Simulation summary

Formula	Space group	Case	Theory	Remark	Result	measured
intermetallic WRh	P4/nmm, #129	-	HSE06	-	lowest optical-branch frequency at the BZ center (negative for an imaginary mode) 81.27 cm-1	-
AgHS	Aem2, #39	-	LDA	-	lowest optical-branch frequency at the BZ center (negative for an imaginary mode) 50.61 cm-1	-
Mg₂SnPbS₂Se₂	Cm, #8	-1% uniaxial strain along [001]	r2SCAN	-	lowest optical-branch frequency at the BZ center (negative for an imaginary mode) 36.14 cm-1; mean clamped-ion dielectric constant 9.071; mean long-wavelength refractive index 3.012	-
magnesium copper arsenide Mg₂Cu₃As	R-3m, #166	-	PBEsol	-	lowest optical-branch frequency at the BZ center (negative for an imaginary mode) 85.07 cm-1	-
beryllium silver tin telluride BeAg₂SnTe₄	I-42m, #121	-	PBEsol	-	lowest optical-branch frequency at the BZ center (negative for an imaginary mode) 37.54 cm-1; directionally averaged lattice thermal conductivity κL at 300 K 2.726 W/m-K; κ_lat ⊥ c at 300 K 2.915 W/m-K; orientation-averaged phonon thermal conductivity at 300 K for isotopically pure material 2.754 W/m-K	-
Li2AuCl	Fm-3m	-	PET-OMat-S (machine-learned potential)	-	lowest optical-branch frequency at the BZ center (negative for an imaginary mode) -47.70 cm-1	-
NbNi	P4/mmm	-	SOGGA11	-	lowest optical-branch frequency at the BZ center (negative for an imaginary mode) 161.0 cm-1	-
intermetallic Rh₂PtNiAl₄	R-3m, #166	+1.5% shear strain between [1-100] and [0001]	PBEsol	-	lowest optical-branch frequency at the BZ center (negative for an imaginary mode) 97.09 cm-1	-
ordered InP₀.₂₅As₀.₂₅Sb₀.₅	Pmm2, #25	+1% biaxial strain in the (001) plane, other dimensions held	optPBE-vdW	-	lowest optical-branch frequency at the BZ center (negative for an imaginary mode) 36.08 cm-1	-
intermetallic MgAgNiAl	F-43m, #216	-	EAM (force field)	-	lowest optical-branch frequency at the BZ center (negative for an imaginary mode) 120.1 cm-1	-
InAl₂GaAsBi₃	Pm, #6	-	r2SCAN	-	lowest optical-branch frequency at the BZ center (negative for an imaginary mode) 20.89 cm-1	-
barium aluminum niobium oxide Ba₂AlNbO₆	Fm-3m, #225	-2.4% uniaxial strain along [111]	PBEsol	-	lowest optical-branch frequency at the BZ center (negative for an imaginary mode) 133.1 cm-1; mean clamped-ion dielectric constant 4.958; mean long-wavelength refractive index 2.227; birefringence Δn (ne − no) -0.012	-
Al₄Se₃Po₂	C2/m, #12	-	PBEsol	-	lowest optical-branch frequency at the BZ center (negative for an imaginary mode) 23.23 cm-1	-
Sr₂SbSnP	P2₁/m, #11	-	PBEsol	-	lowest optical-branch frequency at the BZ center (negative for an imaginary mode) 43.49 cm-1	-
ScZn4Al	F-43m	-	PBEsol	-	lowest optical-branch frequency at the BZ center (negative for an imaginary mode) 72.22 cm-1	-
GaAlNP	P3m1	-	SevenNet-l3i5 (machine-learned potential)	-	lowest optical-branch frequency at the BZ center (negative for an imaginary mode) 63.85 cm-1	-
intermetallic Ca₂PdAu	Fm-3m, #225	-	PBEsol	-	lowest optical-branch frequency at the BZ center (negative for an imaginary mode) 56.38 cm-1	-
calcium lanthanum titanium oxide CaLa₂TiO₆	C2/m, #12	-	PBEsol	-	lowest optical-branch frequency at the BZ center (negative for an imaginary mode) 33.07 cm-1	-
cadmium scandium gold silicide CdScAu₂Si₂	P-6m2, #187	-	PET-OMAD-S (machine-learned potential)	-	lowest optical-branch frequency at the BZ center (negative for an imaginary mode) 76.07 cm-1	-
AlB2As2Sb	Imm2	-	PET-OMAD-S (machine-learned potential)	-	lowest optical-branch frequency at the BZ center (negative for an imaginary mode) 90.94 cm-1	-
Si₅C₃Ge₂	I-4m2, #119	-	GFN1-xTB (tight binding)	-	lowest optical-branch frequency at the BZ center (negative for an imaginary mode) 81.87 cm-1	-
1T-SnSe₂	P-3m1, #164	-	r2SCAN+D3(BJ)	-	lowest optical-branch frequency at the BZ center (negative for an imaginary mode) 122.7 cm-1; κ_lat ⊥ c at 300 K 9.762 W/m-K	thermal conductivity 6.9 W/(m K) (single crystal, in the basal plane, 300 K, laser flash)
potassium thallium vanadium selenide K₂TlVSe₄	I-42m, #121	-	PBEsol	-	lowest optical-branch frequency at the BZ center (negative for an imaginary mode) 42.66 cm-1	-
ordered Hf₀.₅Ti₀.₅SiO₄	I-4m2, #119	-	r2SCAN	-	lowest optical-branch frequency at the BZ center (negative for an imaginary mode) 139.7 cm-1; directionally averaged lattice thermal conductivity κL at 300 K 9.889 W/m-K; κ_lat ⊥ c at 300 K 10.11 W/m-K; c-axis κ_lat at 300 K 9.450 W/m-K; orientation-averaged phonon thermal conductivity at 300 K for isotopically pure material 9.940 W/m-K	-
barium strontium nickel oxide BaSr₂NiO₄	C2/c, #15	at 5 GPa	r2SCAN	-	lowest optical-branch frequency at the BZ center (negative for an imaginary mode) -232.5 cm-1	-
AgBSe2	Cc	at 8 GPa	HSE06	doubtful	lowest optical-branch frequency at the BZ center (negative for an imaginary mode) 46.20 cm-1	-
La₂CuPS₅	Ima2, #46	-	r2SCAN	-	lowest optical-branch frequency at the BZ center (negative for an imaginary mode) -41.39 cm-1	-
B₂NP	Pmn2₁, #31	-	PBEsol	-	lowest optical-branch frequency at the BZ center (negative for an imaginary mode) 206.1 cm-1	-
rubidium cesium niobium oxide Rb₂CsNbO₄	I-42m, #121	-	SG4	-	lowest optical-branch frequency at the BZ center (negative for an imaginary mode) 48.16 cm-1; mean clamped-ion dielectric constant 2.712; mean long-wavelength refractive index 1.647; birefringence Δn (ne − no) -0.034	-
NaLiTa2S4	P-3m1	-1.5% biaxial strain in the (0001) plane, other dimensions held	r2SCAN	-	lowest optical-branch frequency at the BZ center (negative for an imaginary mode) 48.05 cm-1	-
LiAcPb2Se4	I4/mmm	-	SevenNet-l3i5 (machine-learned potential)	-	lowest optical-branch frequency at the BZ center (negative for an imaginary mode) -81.65 cm-1	-
tin lead silicide Sn₈PbSi	I-4, #82	-	HSE06	-	lowest optical-branch frequency at the BZ center (negative for an imaginary mode) 48.09 cm-1	-